Calculated properties

monoclinic CoBaSeSO$_8$ (space group Cm), uud state; DFT-PBEsol (remark: doubtful); energy relative to the parallel start -1.599 meV per Co atom
orthorhombic Cu$_3$AsTe$_4$ (space group Pmn2$_1$), (001)-plane biaxial strain: -0.75%; PET-OMat-S (machine-learned potential); volume 27 Å³ per atom
clinopyroxene MnGeO$_3$, (001)-layered antiferromagnetic order; DFT-HSE06; theoretical smallest direct gap 2.759 eV; largest spin moment on one atom 4.591 μB [experiment: MnGeO3 (C2/c): ordered moment = 4.29 μB (for Mn, 4 K, neutron powder diffraction)]
orthorhombic GaIn$_3$P$_2$Sb$_2$ (space group Amm2); MACE-MPA-0 (machine-learned potential); formation energy -0.2 eV per atom